Calculated properties

When defect chalcopyrite In2ZnSe4 is calculated with HSE, the calculated E_g is 1.95 eV. In experiments on In2ZnSe4 (I-4), the band gap is 1.82 eV. When BPSe4 (I222) is calculated with r2SCAN+rVV10, the mean atomic volume is 25.0 Å3/atom. We ran r²SCAN on RuNi2LaB (P4/mmm) and found that its Bader partial charge averaged over La sites is 1.33 e, its Bader partial charge averaged over Ni sites is -0.18 e, its Bader partial charge averaged over Ru sites is -0.49 e and its Bader partial charge averaged over B sites is -0.49 e. We ran r²SCAN on Pd7SbP2 (I4/mmm) and found that its bare conduction-electron plasma energy E_p is 4.46 eV, its minimum Drude plasma frequency over polarization directions is 2.17 eV, its lowest plasmon excitation energy is 16.56 eV, its plasmonic FOM (−Re ε/Im ε) at 633 nm is 0.22, its percentage of solar radiation absorbed by an opaque slab is 40 % and its T_lum (film thickness 10 nm) is 32 %. When AlNi6Ge (P4/mmm) is calculated with r²SCAN, the net magnetization is 0.16 μB/atom. When CdS (R3m) is calculated with r2SCAN+rVV10, the G-modulus is 15.9 GPa, the E-modulus is 44.1 GPa, the transverse contraction ratio is 0.38, the theoretical density is 4.79 g/cc, the incompressibility K is 63.0 GPa and the universal anisotropy factor A_U is 0.53. In the lab, CdS (P63mc) shows a Young's modulus of 45 GPa, a Poisson's ratio of 0.364 (isotropic average of measured elastic constants), a density of 4.82 g/cm³ (300 K) and a bulk modulus of 62 GPa. In the lab, CdS (hexagonal, P63mc) shows a shear modulus of 15 GPa (293 K, polycrystal average from single-crystal data). We ran r2SCAN+rVV10 on MgAl2Te3Se (P1) and found that its effective mass of electrons at an angle of 2° to [110] is 0.28 m0, its effective mass of electrons at an angle of 2° to [1−10] is 0.47 m0 and its electron m* at 2° relative to the a–b plane normal is 0.74 m0. We ran r²SCAN on Al5Pd3Sr (Cmcm) and found that its interband contribution to ε_2 at 3 eV is 9.9 and its interband contribution to ε_2 at 5 eV is 4.7. We ran HSE on AlMg30CuO32 (P4/mmm) and found that its calculated E_g is 3.43 eV. We ran r²SCAN on ekanite (ThCa2Si8O20) and found that its elastic stiffness C11 is 209 GPa, its elastic stiffness C12 is 83.4 GPa, its elastic stiffness C13 is 89.3 GPa, its elastic stiffness C33 is 198 GPa, its elastic stiffness C44 is 53.0 GPa and its elastic stiffness C66 is 41.3 GPa. We ran r2SCAN+U+rVV10 on FeBr2F2 (Cmmm) and found that its net magnetization is 0.00 μB/atom. When Ir2CdF12 (C2/c) is calculated with r²SCAN, the average Bader volume per Cd atom is 13.7 Å³, the average Bader volume per Ir atom is 11.0 Å³ and the average Bader volume per F atom is 14.3 Å³.